Simulation summary

monoclinic Zr3S3Se2Te in Cm, +1.5% biaxial strain in the (001) plane, other dimensions held by rVV10 -> total energy per atom referenced to zero strain 4.102 meV per atom, average in-plane stress (tensile positive) 1.758 GPa
tetragonal NbZn2Ga in P4/mmm, -1.5% uniaxial strain along [100] by BEEF-vdW -> average volume per atom 15.4 Å^3/atom
In3Ga2AlP6 in C222 by PET-OMAD-S (machine-learned potential) -> average volume per atom 22.7 Å^3/atom
triclinic Bi4O7 in P-1 by DD-r2SCANH -> calculated energy gap 2.55 eV; vs expt.: band gap 1.82 eV (powder, UV-vis diffuse reflectance)